Simulation summary

Formula; Symmetry; Case; lab value; Functional; Remark; Result
SnSiSe4; I-4, #82; -; -; MACE-MPA-0 (machine-learned potential); without LO-TO splitting; highest-frequency Γ mode without LO–TO splitting 371 cm-1
Ca2TiCrO6; P4/mmm; -; -; DFT-r2SCAN; doubtful: it includes the strain energy of another functional's geometry; formation energy -3.00 eV/atom
Li2MgSn; P4/mmm; -; -; PBE+D3(BJ); -; calculated electronic band gap 0.00 eV
Li3SbS3; R3c, #161; -; -; PET-OMAD-S (machine-learned potential); without LO-TO splitting; highest-frequency Γ mode without LO–TO splitting 419 cm-1
Al4As3Sb; Cm, #8; +4.5% (010) biaxial strain; -; GW (G₀W₀@PBE); -; calculated minimum direct energy gap 1.141 eV
GaInAs2; Cm, #8; -; -; DFT (LDA); -; cell volume per atom 24.8 Å³/atom
antifluorite Sr2Si; -; -; Sr2Si (Pnma): volume = 33.35 Å³/atom (diffraction); r2SCAN+D3(BJ); -; cell volume per atom 36.4 Å³/atom
NaLiBa2Sb2; P-62m; -; -; DFT-PBE; -; formation energy -0.88 eV/atom
Zr3HfO8; I-42m, #121; -1.5% (110) biaxial strain; -; DFT-PBEsol; -; "cell length a 5.056 Å; c lattice constant 10.19 Å; ρ 7.396 g/cm³; mean distance to the closest neighbouring atom 2.069 Å; d_min(Zr–first shell) 2.063 Å; longest center-to-vertex distance in the Zr coordination polyhedron 2.092 Å"
MgCaNF; I-4m2, #119; -; -; PET-MAD-S 1.6 (machine-learned potential); -; formation energy -2.06 eV/atom
Sr3MnP3; Cmce; -; -; DFT-PBE; -; net spin moment 0.00 Bohr magnetons per atom
Zn4TeSe3; P-43m, #215; under 8 GPa; -; DFT-PBE; -; cell volume per atom 22.3 Å³/atom
Zn3MgS3Te; P3m1, #156; under uniaxial strain of +3% in the [11-20] direction, other dimensions fixed; -; MACE-MPA-0 (machine-learned potential); -; lowest optical phonon frequency at Γ (imaginary shown as negative) 40.66 cm-1
HfZrPb2O6; Pmm2, #25; -; -; DFT-PBEsol; doubtful; mh* (harmonic average over directions) 0.559 m0
Sn4S2SeTe; Pm, #6; -0.5% (001) biaxial strain; -; HSE06@PBE; -; calculated minimum direct energy gap 1.116 eV
Si2GeO6; C2, #5; -3% (001) biaxial strain; -; DFT-PBE; -; electron band mass 0.52 m0
InGa3Te4; P3m1; -; -; PET-MAD-S 1.6+D3(BJ) (machine-learned potential); -; "GH 15.61 GPa; E_VRH 38.80 GPa; elastic constant C11 69.31 GPa; elastic constant C12 19.99 GPa; elastic constant C13 9.55 GPa; elastic constant C33 30.76 GPa"
AuK5O2I2; Pbam, #55; under 4 GPa; -; GLLB-SC; -; calculated minimum direct energy gap 5.489 eV
Ni5PtMn2; P4/mmm, #123; -; -; revPBE; -; net spin moment 1.19 Bohr magnetons per atom
In2Sc3Sr3C2; P-4m2, #115; -; -; DFT (LDA); -; density of states N(E) averaged over approximately EF ± 0.2 eV 0.984 states/eV per atom
LaMg4RbAs4; P2/m, #10; -; -; r2SCAN0; -; calculated electronic band gap 2.43 eV
In4P2AsSb; P-4m2, #115; -; -; MACE-MPA-0 (machine-learned potential); -; cell volume per atom 29.6 Å³/atom
In2PAs; P-4m2, #115; -; -; WC; doubtful: it includes the strain energy of another functional's geometry; relative energy vs. the P3m1 polymorph -6.32 meV/atom
Sn2GeSiO8; I-4, #82; +1.5% (100) biaxial strain; -; DFT-PBEsol; doubtful; mh* (harmonic average over directions) 0.843 m0
W3Mo5N8; C2/m; -2% uniaxial strain along [001]; -; PET-OMat-S (machine-learned potential); -; cell volume per atom 10.0 Å³/atom
β-tridymite SiO2; P63/mmc, #194; [1-100] axis strained uniaxially by -1%; unstrained SiO2 (P63/mmc): volume = 15.23 Å³/atom (diffraction); MACE-MPA-0 (machine-learned potential); -; cell volume per atom 17.2 Å³/atom
InSbSe3; R3m, #160; -0.75% (0001) biaxial strain; -; r2SCAN+D3(BJ); -; strain perpendicular to the (0001) plane 0.721 %
CaBaF4; P4/mmm, #123; +3% (001) biaxial strain; -; DFT-r2SCAN; -; electron band mass 0.63 m0
Cd2SeTe; R-3m, #166; [0001] axis strained uniaxially by -1.2%; -; PET-OMAD-S (machine-learned potential); -; "ΔE vs. the undeformed cell 0.656 meV/atom; uniaxial stress σ (positive in tension) -0.692 GPa"
cubic TiBaO3; Pm-3m, #221; -; volume = 13.14 Å³/atom (298 K, diffraction); DFT (LDA); -; cell volume per atom 12.3 Å³/atom
SnGe3O8; Immm, #71; -; -; HSE06@PBE; -; calculated electronic band gap 3.00 eV
ZnCd3Br8; -; free-standing 2D crystal; -; RPBE; -; ionization potential 6.93 eV